Simulation summary

r2SCAN gives NbVCo [Cmcm, No. 63] a V/N of 13.8 Å³ per atom. r2SCAN gives Ti4BN2 [Cmcm] a density ρ of 4.98 g/cm³, a signed distance to the hull of all other phases (positive above) of 26 meV/atom, an atomisation energy per atom of 6.36 eV/atom and a DOS(E_F) of 0.35 per eV per atom. HSE06+D3 gives SrI2 [Pbca] a formation energy of -1.93 eV/atom. Experimentally, it has a formation enthalpy of -562 kJ/mol (quoted from a thermochemical compilation). r2SCAN gives Ag2HgSiTe4 [I-42m] an EPC constant λ at a p-type doping level of 0.05 holes/atom (r2SCAN) of 0.335, a logarithmic average frequency of the Eliashberg function α²F(ω) from r2SCAN with 0.05 doped holes per atom of 6.0 meV, a T_c (anisotropic, r2SCAN, 0.05 holes/atom) of 0.0 K and a superconducting T_c at 0.05 holes/atom (r2SCAN) of 0.0 K.